We ran r²SCAN on monoclinic Ge2SiSn3 (Cm, #8) and found that its volume is 28.1 Å³ per atom. We ran PBEsol on trigonal CdMgO4Zn2 (P3m1, #156) (under biaxial strain of -2.25% in the (0001) plane, other dimensions fixed) (remark: doubtful) and found that its energy relative to the unstrained cell is 11.88 meV/atom. When trigonal C2NbSi (P3m1, #156) (under biaxial strain of +2% in the (0001) plane) is calculated with PBE, the lattice constant a is 3.276 Å, the lattice constant c is 16.39 Å, the density is 4.742 g/cm³, the mean distance to the nearest neighbour is 1.980 Å, the shortest distance from C to its first shell of neighbours is 1.907 Å and the longest distance from C to its first shell of neighbours is 2.151 Å. When IrCo7 (P-6m2) (-1.5% biaxial strain in the (0001) plane) is calculated with PET-OMat-S (machine-learned potential), the energy relative to the unstrained cell is 7.077 meV/atom and the mean in-plane stress, positive in tension is -6.652 GPa. We ran PBE on cubic ordered AlAs0.25P0.75 (P-43m, #215) and found that its Poisson's ratio (Hill average) is 0.259, its Vickers hardness (empirical estimate) is 6.826 GPa, its longitudinal speed of sound in a polycrystal is 7.223 km/s, its transverse speed of sound in a polycrystal is 4.120 km/s and its elastic Debye temperature is 490.3 K. We ran PBEsol on rhombohedral C3MoTaW (R3, #146) and found that its density of states within about 0.2 eV of the Fermi level is 0.439 states/eV per atom, its Drude plasma energy (mean over directions) is 4.618 eV, its Drude plasma energy (in the basal plane) is 4.726 eV, its Drude plasma energy (along c) is 4.394 eV, its resistivity times mean free path, ρλ (mean over directions) is 10.86 10⁻¹⁶ Ω m² and its resistivity times mean free path, ρλ (in the basal plane) is 10.61 10⁻¹⁶ Ω m². When tetragonal AlO3Sc (I4/mcm, #140) is calculated with PBE, the lattice constant a is 5.170 Å, the lattice constant c is 7.200 Å, the density is 4.140 g/cm³ and the mean distance to the nearest neighbour is 1.925 Å. In experiments on AlO3Sc (perovskite, Pnma), the density is 4.28 g/cm³. We ran PBEsol on tetragonal HfO2 (under biaxial strain of -0.5% in the (001) plane) and found that its lattice constant a is 3.534 Å, its lattice constant c is 5.143 Å, its density is 10.88 g/cm³, its mean distance to the nearest neighbour is 2.052 Å, its shortest distance from O to its first shell of neighbours is 2.052 Å and its longest distance from O to its first shell of neighbours is 2.052 Å. Experiment gives unstrained HfO2 (phase not stated) a density of 10.2 g/cm³. When hexagonal BiNi (P6_3/mmc, #194) (at the lattice parameters of NiSb) is calculated with PBE, the density of states within about 0.2 eV of the Fermi level is 0.559 states/eV per atom, the mean Fermi velocity is 6.667 10⁵ m/s and the largest spin moment on one atom is 0.000 μB. We ran r²SCAN on orthorhombic Br4Cs2Zn (Pnma, #62) (+0.5% [010] uniaxial strain) and found that its hole mass (harmonic mean over directions) is 1.130 m_e. We ran PBE+D3(BJ) on AlB2As3 (P-3m1) and found that its volume is 16.1 Å³ per atom. We ran MACE-MPA-0+D3(BJ) (machine-learned potential) on argutite (GeO2) (at a pressure of 8 GPa) and found that its volume is 9.2 Å³ per atom. Measurements on GeO2 (P42/mnm) at ambient pressure find a volume of 9.20 Å³/atom (diffraction). We ran TPSS on fcc Au and found that its volume is 17.4 Å³ per atom. Experimentally, Au (Fm-3m) has a volume of 16.96 Å³/atom (diffraction). We ran PBE on orthorhombic AlAsGaSb (Pmm2, #25) and found that its lowest optical phonon at the zone centre (negative if imaginary) is 66.93 cm⁻¹. We ran PET-OMat-S+D3(BJ) (machine-learned potential) on W2Mo2S3Se5 (P3m1) (-0.75% biaxial strain in the (0001) plane) and found that its energy relative to the unstrained cell is 1.553 meV/atom and its mean in-plane stress, positive in tension is -1.785 GPa. When orthorhombic Li2O2Pt (Immm, #71) is calculated with rev-vdW-DF2, the bulk modulus is 92 GPa.